First-principles data

L12 Pd3Ti by vdW-DF-cx → mean atomic volume 14.5 Å^3/atom; vs measured: volume = 13.94 Å³/atom (diffraction)